Computed values

* Hf3Ta2Ge3C (P63/mcm): DFT (r2SCAN) ΔH_f -0.81 eV/atom
* Hf1 Lu1 Ni2 P2 (P63/mmc): DFT (r2SCAN) mass per unit volume 9.77 g/cm3, energy relative to competing phases -19 meV/atom, cohesive energy per atom 5.71 eV/atom, DOS at E_F 0.27 per eV per atom
* LiRuB (Fddd): DFT (r2SCAN) ΔH_f -0.26 eV/atom
* Ba2 Lu6 S11 (C2/m): r2SCAN+rVV10 mass per unit volume 6.06 g/cm3, cohesive energy per atom 5.86 eV/atom
* LaMnSiN (P4/nmm): DFT (r2SCAN) largest atomic magnetic moment 2.80 μB, magnetic polarization J 0.00 T, Fermi-level spin polarization magnitude 0.0 %, magnetic energy difference ΔE = E_other − E_FM (lowest-energy other order) -92 meV per magnetic atom
* Cr1 N1 (Imm2): DFT (r2SCAN) mean atomic volume 10.7 Å³/atom [observed: Cr1 N1 (Fm-3m): volume = 8.92 Å³/atom (diffraction)]
* NaSbTeSe (Pm): r2SCAN+rVV10 mass per unit volume 4.91 g/cm3, energy relative to competing phases 5 meV/atom, cohesive energy per atom 2.92 eV/atom
* Cl6 Fe1 Pd1 (C2): r2SCAN+U ΔH_f -0.80 eV/atom
* Ba1 Sb1 Zn1 (Immm): DFT (r2SCAN) ΔH_f -0.82 eV/atom
* B6 Hf1 Ti2 (P6/mmm): PBEsol, at 300 K with vibrations mean atomic volume at room temperature from the PBEsol functional with lattice vibrations 8.92 Å³/atom
* Ir3 W1 (P63/mmc): DFT-PBE ΔH_f -0.30 eV/atom
* Nd2ReO5 (I4/m): DFT (r2SCAN) ΔH_f -3.02 eV/atom
* Cl4 Mn1 Ni1 (Fdd2): DFT (r2SCAN) mean atomic volume 20.5 Å³/atom
* HgBe3CrCl8 (C2): r2SCAN+U largest atomic magnetic moment 3.33 μB, magnetic polarization J 0.00 T, magnetic energy difference ΔE = E_other − E_FM (lowest-energy other order) -86 meV per magnetic atom
* vacancy-ordered double perovskite Cs2PdI6, gap: HSE06, wavelength: 589, thickness: 500: r2SCAN with independent particles and HSE06's gap, at long wavelengths static refractive index in the independent-particle approximation 2.62, static birefringence Δn (IPA) 0.000
* Al1 Br3 Fr1 H1 (P21/c): r2SCAN+rVV10, harmonic r2SCAN frequency of the lowest optical mode at Γ (negative values denote imaginary frequencies) 18 cm-1, frequency of the top phonon branch at Γ at the r2SCAN level, ignoring LO-TO splitting 1878 cm-1, minimum r2SCAN phonon frequency at cell-doubling zone-boundary points (negative if imaginary) 13 cm-1, largest imaginary phonon frequency (r2SCAN, given as negative, 0 if none) 0 cm-1, highest phonon frequency calculated with r2SCAN 1885 cm-1, average phonon frequency (r2SCAN) 277 cm-1